Calculated properties

Calculations on orthorhombic Ag5SbS4 (Cmc2_1, orthorhombic) (r2SCAN-optimized structure) with G0W0@r²SCAN yield a calculated smallest valence-to-conduction band separation at the same k-point of 1.61 eV. When Ag5SbS4 (Cmc21) is measured, the band gap is 1.62 eV (stephanite, powder, diffuse reflectance spectroscopy).
Calculations on monoclinic Pb2VO2(SeO3)2Cl (P2_1, monoclinic) (r2SCAN-optimized structure) with evGW0 yield a calculated smallest valence-to-conduction band separation at the same k-point of 3.54 eV.
With hybrid DFT (HSE06), we obtain for monoclinic PtAuSbO6 (C2/c, monoclinic) a calculated smallest valence-to-conduction band separation at the same k-point of 1.42 eV, a calculated electronic band gap Eg with SOC included of 1.42 eV and a calculated direct gap Eg,dir with spin-orbit coupling included of 1.43 eV.
Calculations on rhombohedral Rb6OCl3 (R-3c, rhombohedral) with hybrid DFT (HSE06) yield a calculated smallest valence-to-conduction band separation at the same k-point of 0.93 eV.
With hybrid DFT (HSE06), we obtain for InTa6Cl18 (R-3) a calculated smallest valence-to-conduction band separation at the same k-point of 0.71 eV and a calculated electronic band gap Eg with SOC included of 0.69 eV.
With hybrid DFT (HSE06), we obtain for monoclinic Cs2Hg2NiBr8 (C2/m, monoclinic) a calculated smallest valence-to-conduction band separation at the same k-point of 2.96 eV and a calculated electronic band gap Eg with SOC included of 2.94 eV.
With GW (G0W0@r²SCAN), we obtain for tetragonal Sr3Cu2Sc2O5S2 (I4/mmm, tetragonal) a calculated smallest valence-to-conduction band separation at the same k-point of 3.33 eV, a calculated electronic band gap Eg with SOC included of 3.31 eV and a calculated direct gap Eg,dir with spin-orbit coupling included of 3.31 eV. Measurements on Sr3Cu2Sc2O5S2 (I4/mmm) find a band gap of 3.14 eV (undoped) and a band gap of 3.11 eV (powder, diffuse reflectance).
Calculations on rhombohedral Rb3Ce3HfS8 (R-3m, rhombohedral) with hybrid DFT (HSE06) yield a calculated smallest valence-to-conduction band separation at the same k-point of 2.69 eV.
Calculations on CoSb3 (Im-3) (on the r2SCAN structure) with G0W0@r²SCAN yield a calculated smallest valence-to-conduction band separation at the same k-point of 0.62 eV. When CoSb3 (Im-3) is measured, the band gap is 0.2 eV (skutterudite, approximate).
With GW (G0W0@r²SCAN), we obtain for 2H-silver cobalt oxide a calculated smallest valence-to-conduction band separation at the same k-point of 1.84 eV, a calculated electronic band gap Eg with SOC included of 1.68 eV and a calculated direct gap Eg,dir with spin-orbit coupling included of 1.83 eV.
Calculations on tetragonal MoOF2 (I4/m, tetragonal) with hybrid DFT (HSE06) yield a calculated smallest valence-to-conduction band separation at the same k-point of 1.82 eV.
Calculations on hexagonal Ca3V2O3S4 (P6_3, hexagonal) with hybrid DFT (HSE06) yield a calculated smallest valence-to-conduction band separation at the same k-point of 1.92 eV.
With GW (G0W0@r²SCAN), we obtain for orthorhombic titanium trifluoride (Cmmm, orthorhombic) a calculated smallest valence-to-conduction band separation at the same k-point of 2.31 eV, a calculated electronic band gap Eg with SOC included of 2.28 eV, a quasiparticle renormalization factor Z at the VBM of 0.56 and a spectral weight of the quasiparticle peak at the CBM of 0.61.
With GW (G0W0@r²SCAN), we obtain for CaAgAsO4 (Cmcm) a calculated smallest valence-to-conduction band separation at the same k-point of 5.10 eV, a calculated electronic band gap Eg with SOC included of 4.09 eV and a calculated direct gap Eg,dir with spin-orbit coupling included of 4.98 eV.
With hybrid DFT (HSE06), we obtain for Sr4BiO6 (R-3c) a calculated smallest valence-to-conduction band separation at the same k-point of 1.15 eV.
With hybrid DFT (HSE06), we obtain for tetragonal Rb2NaNiF6 (I4/mmm, tetragonal) a calculated smallest valence-to-conduction band separation at the same k-point of 3.10 eV.
Calculations on monoclinic RbOsOBr4 (C2/m, monoclinic) with hybrid DFT (HSE06) yield a calculated smallest valence-to-conduction band separation at the same k-point of 0.60 eV.
With GW (G0W0@r²SCAN), we obtain for orthorhombic KCuS (Pnma, orthorhombic) a calculated smallest valence-to-conduction band separation at the same k-point of 3.54 eV, a calculated electronic band gap Eg with SOC included of 3.50 eV and a calculated direct gap Eg,dir with spin-orbit coupling included of 3.53 eV.
Calculations on orthorhombic Pb4V2O4(Se2O5)(SeO3)4 (Fdd2, orthorhombic) (r2SCAN-optimized structure) with G0W0@PBE yield a calculated smallest valence-to-conduction band separation at the same k-point of 4.19 eV.
Calculations on monoclinic Sr6PtP2N (P2_1/c, monoclinic) with r²SCAN+rVV10 yield a calculated smallest valence-to-conduction band separation at the same k-point of 0.44 eV and a calculated electronic band gap Eg with SOC included of 0.34 eV.
Calculations on cubic lutetium nitride (Fm-3m, cubic) (r2SCAN-optimized structure) with G0W0@r²SCAN, plus r²SCAN's shift by spin-orbit coupling yield a calculated smallest valence-to-conduction band separation at the same k-point of 1.53 eV. Measurements on it find a smallest direct gap of 1.55 eV (optical absorption edge).
With GW (G0W0@r²SCAN), we obtain for tetragonal AgZnAsO4 (I-4, tetragonal) a calculated smallest valence-to-conduction band separation at the same k-point of 4.43 eV, a quasiparticle renormalization factor Z at the VBM of 0.77, a spectral weight of the quasiparticle peak at the CBM of 0.83, a calculated electronic band gap Eg with SOC included of 3.73 eV and a calculated direct gap Eg,dir with spin-orbit coupling included of 4.37 eV.
With GW (G0W0@r²SCAN), we obtain for orthorhombic BaAg2GeSe4 (I222, orthorhombic) a calculated smallest valence-to-conduction band separation at the same k-point of 1.34 eV, a calculated electronic band gap Eg with SOC included of 1.28 eV and a calculated direct gap Eg,dir with spin-orbit coupling included of 1.35 eV. When it is measured, the band gap is 1.57 eV (orthorhombic) and the band gap is 1.57 eV (298 K, diffuse reflectance).
With GW (G0W0@HSE06), we obtain for kesterite AgCuZnSnSe4 a calculated smallest valence-to-conduction band separation at the same k-point of 1.10 eV, a calculated electronic band gap Eg with SOC included of 1.07 eV and a calculated direct gap Eg,dir with spin-orbit coupling included of 1.07 eV. Experimentally, AgCuZnSnSe4 (alloy, I-4) has a band gap of 1.12 eV (film).
With GW (G0W0@r²SCAN), we obtain for monoclinic lanthanum oxysulfate (C2/c, monoclinic) a calculated smallest valence-to-conduction band separation at the same k-point of 7.73 eV, a calculated electronic band gap Eg with SOC included of 7.62 eV and a calculated direct gap Eg,dir with spin-orbit coupling included of 7.71 eV. Measurements on La2O2(SO4) (C2/c) find a band gap of 5.3 eV (monoclinic).
With hybrid DFT (HSE06), we obtain for rhombohedral BaSc3(BO3)4 (R32, rhombohedral) a calculated smallest valence-to-conduction band separation at the same k-point of 0.34 eV.
With G0W0@r²SCAN, plus r²SCAN's shift by spin-orbit coupling, we obtain for bowieite (rhodium(III) sulfide) (r2SCAN-optimized structure) a calculated smallest valence-to-conduction band separation at the same k-point of 0.76 eV. Measurements on it find a band gap of 0.8 eV (300 K, thermal activation).
With GW (G0W0@r²SCAN), we obtain for hexagonal YZn3N3 (P6_3/mmc, hexagonal) a calculated smallest valence-to-conduction band separation at the same k-point of 2.02 eV, a calculated electronic band gap Eg with SOC included of 2.00 eV and a calculated direct gap Eg,dir with spin-orbit coupling included of 2.00 eV.
Calculations on tetragonal lanthanum oxytelluride (I4/mmm, tetragonal) (r2SCAN-optimized structure) with G0W0@r²SCAN yield a calculated smallest valence-to-conduction band separation at the same k-point of 3.54 eV.
With GW (G0W0@r²SCAN), we obtain for orthorhombic SrLaCuSe2S (Cmcm, orthorhombic) a calculated smallest valence-to-conduction band separation at the same k-point of 2.65 eV, a calculated electronic band gap Eg with SOC included of 2.26 eV and a calculated direct gap Eg,dir with spin-orbit coupling included of 2.63 eV.
With hybrid DFT (HSE06), we obtain for orthorhombic Rb5P2Br2 (Cmce, orthorhombic) a calculated smallest valence-to-conduction band separation at the same k-point of 0.74 eV.
With GW (G0W0@r²SCAN), we obtain for rhombohedral MgTiN2 (R-3m, rhombohedral) a calculated smallest valence-to-conduction band separation at the same k-point of 2.31 eV.